orthorhombic perovskite TbFeO₃ by r2SCAN+D4 => V/N 11.2 Å³ per atom [measured: volume = 11.39 Å³/atom (diffraction)]
spinel MnFe₂O₄ (Fd3̄m, No. 227) by BLYP => V/N 11.1 Å³ per atom [measured: volume = 10.96 Å³/atom (diffraction)]
CsLaP₄O₁₂ (P2₁, No. 4) by revTPSS => V/N 16.8 Å³ per atom [measured: volume = 16.23 Å³/atom (293 K, diffraction)]
full-Heusler Rh₂MnGe by RPBE => V/N 14.3 Å³ per atom
alpha-GeTe (R3m, No. 160) by OFR2 => V/N 26.5 Å³ per atom [measured: GeTe (Fm-3m): volume = 26.81 Å³/atom (diffraction)]
ZnGa₂O₄ spinel by LDA => V/N 10.0 Å³ per atom
BeAlSiO4(OH) (P21/c) by r2SCAN => V/N 8.7 Å³ per atom [measured: volume = 8.67 Å³/atom (diffraction)]
PtSe₂ (P3̄m1, No. 164) by r2SCAN => V/N 23.3 Å³ per atom [measured: volume = 20.18 Å³/atom (diffraction)]
ε-Cu₃Sn (Cmcm, No. 63) by LAK => V/N 15.0 Å³ per atom [measured: volume = 14.29 Å³/atom (293 K, diffraction)]
TiMn₂ Laves phase by LDA => V/N 11.8 Å³ per atom [measured: volume = 13.27 Å³/atom (diffraction)]
orthorhombic PdGe by OFR2 => V/N 15.9 Å³ per atom [measured: volume = 15.75 Å³/atom (diffraction)]
Bi₂ZnB₂O₇ (Pba2, No. 32) by HSEsol => V/N 11.9 Å³ per atom [measured: volume = 12.13 Å³/atom (293 K, diffraction)]
chalcopyrite AgAlSe2 (I-42d) by LAK => V/N 25.8 Å³ per atom [measured: volume = 23.83 Å³/atom (diffraction)]
Zn₃As₂ (P4₂/nmc, No. 137) by r2SCAN+D3 => V/N 19.9 Å³ per atom [measured: volume = 20.33 Å³/atom (diffraction)]
SrB6 (Pm-3m) by PBE0 => V/N 10.4 Å³ per atom
fcc Cu by PBE+D3 => V/N 11.3 Å³ per atom [measured: volume = 11.49 Å³/atom (180 K, diffraction)]